First-principles data

DFT-r2SCAN predicts that orthorhombic Sn2SbTe2 [Immm] has a V/N of 31.8 Å³/atom. r2SCAN+rVV10 gives monoclinic PbNbNBr4 [C2] a computed electronic band gap of 0.76 eV. DFT-r2SCAN gives orthorhombic PdAg2S [Cmcm] a ΔEf of -0.20 eV/atom. r2SCAN+rVV10 predicts that monoclinic La2SiBr2 [P2_1/m] has a computed electronic band gap of 0.00 eV. r2SCAN+rVV10 gives orthorhombic PbO (plumbous oxide) [Pnma] a min ω_opt(Γ) of 16 cm-1 and a maximum zone-center phonon frequency with LO-TO splitting of 534 cm-1. DFT-r2SCAN gives tetragonal CaZrF6 (calcium zirconium hexafluoride) [P4_2/m] (NM calculation) a ΔEf of -4.14 eV/atom. r2SCAN+rVV10 gives TlSe-type TlInS2 [I4/mcm] a maximum eigenvalue of the hole effective-mass tensor of 1.84 m_e, a separation ΔE between the top valence band and the next lower band at the hole band edge of 1.17 eV, a minimum energy separation to the next conduction band for states near the CBM of 1.72 eV, a smallest energy separation to the next band among states near the valence band maximum of 1.08 eV and an average effective mass of the heavier carrier of 0.57 m_e. r2SCAN+rVV10 predicts that alpha-trimagnesium diantimonide (remark: without LO-TO splitting) has a highest phonon wavenumber at q = 0 (without LO–TO splitting) of 253 cm-1. r2SCAN+rVV10 gives monoclinic Ga2TeSe2 [Cc] a V/N of 26.5 Å³/atom. As measured, Ga2TeSe2 (I41md) has a volume of 28.26 Å³/atom (diffraction). r2SCAN, harmonic predicts that rhombohedral BaPtHI [R3m] (element: Ba) has a lowest zone-center optical phonon frequency from r2SCAN (imaginary modes shown as negative) of 52 cm-1, a highest optical phonon frequency at the Gamma point calculated with r2SCAN without LO/TO splitting of 2146 cm-1, a lowest phonon frequency at cell-doubling wave vectors from r2SCAN (negative values denote imaginary modes) of 12 cm-1, a wavenumber of the largest imaginary mode at the r²SCAN level (written as negative, 0 if absent) of 0 cm-1, a maximum phonon energy ħω_max (r²SCAN) of 2155 cm-1 and a mean phonon wavenumber at the r²SCAN level of 343 cm-1. r2SCAN+rVV10 predicts that Ruddlesden–Popper Cs2PbI2Cl2 has a crystal density of 4.41 g/cm3, an energy relative to competing phases of -7 meV atom⁻¹ and a cohesive energy (E_coh) of 3.14 eV/atom. DFT-r2SCAN gives Au2PbP2 [Cmcm] a total magnetic moment per atom of 0.00 Bohr magnetons per atom.